{"compound": "wurtzite BP", "method": "PET-MAD-S 1.6 (machine-learned potential)", "average volume per atom [Å^3/atom]": 11.7, "experimental value": "BP (F-43m): volume 11.68 Å³/atom (diffraction)"}
{"compound": "Nb3CuAu2Zn6", "space_group": "Cmmm", "system": "-2.4% uniaxial strain along [010]", "method": "GGA-PBEsol", "average volume per atom [Å^3/atom]": 14.9}